DFT results

NiWO4 in P2/c; r2SCAN+U; volume: 10.7 Å³/atom; vs lab value: volume 10.65 Å³/atom (diffraction)